Simulation summary

Ba2Al6BiSb [Amm2] by DFT-r2SCAN -> density 4.809 g/cm³, mean distance to the nearest neighbour 2.881 Å, lattice constant a 6.582 Å, lattice constant b 6.606 Å, lattice constant c 12.19 Å, mean distance from the Al site to its first shell of neighbours 2.967 Å
Au7Ga [Fm-3m] by DFT-r2SCAN -> density 17.30 g/cm³, mean distance to the nearest neighbour 2.907 Å, lattice constant a 8.223 Å, mean distance from the Au site to its 12 nearest neighbours 2.907 Å
Na2LaScSeS3 [Pm] by DFT-r2SCAN -> density 3.559 g/cm³, mean distance to the nearest neighbour 2.752 Å, lattice constant a 7.021 Å, lattice constant b 4.036 Å, lattice constant c 7.091 Å, β of the conventional cell 109.9 °
ZrAuIn [P6_3mc] by DFT-r2SCAN -> density 10.56 g/cm³, mean distance to the nearest neighbour 2.786 Å, lattice constant a 4.594 Å, lattice constant c 6.935 Å, shortest distance from Au to another atom 2.736 Å
LaAg2In [Fm-3m] by DFT-PBEsol -> density 8.693 g/cm³, mean distance to the nearest neighbour 3.077 Å, lattice constant a 7.105 Å, mean distance from the La site to its 8 nearest neighbours 3.077 Å [observed: a = 7.156 Å (diffraction)]
LiIrS2 [P3m1] by DFT-HSE06 -> density 6.389 g/cm³, mean distance to the nearest neighbour 2.386 Å, lattice constant a 3.616 Å, lattice constant c 6.042 Å, mean distance from the Li site to its first shell of neighbours 2.382 Å
Cd2Mg2HgZnS6 [Cm] by DFT-HSE06 -> density 4.287 g/cm³, mean distance to the nearest neighbour 2.443 Å, lattice constant a 15.00 Å, lattice constant b 4.062 Å, lattice constant c 9.641 Å, β of the conventional cell 105.1 °
Ca3GeO [Imma] by DFT-HSE06 -> density 3.301 g/cm³, mean distance to the nearest neighbour 2.516 Å, lattice constant a 6.666 Å, lattice constant b 9.429 Å, lattice constant c 6.687 Å, mean distance from the Ge site to its 12 nearest neighbours 3.339 Å [observed: a = 6.69, b = 9.45, c = 6.69 Å (powder X-ray diffraction, on the paper's own axes)]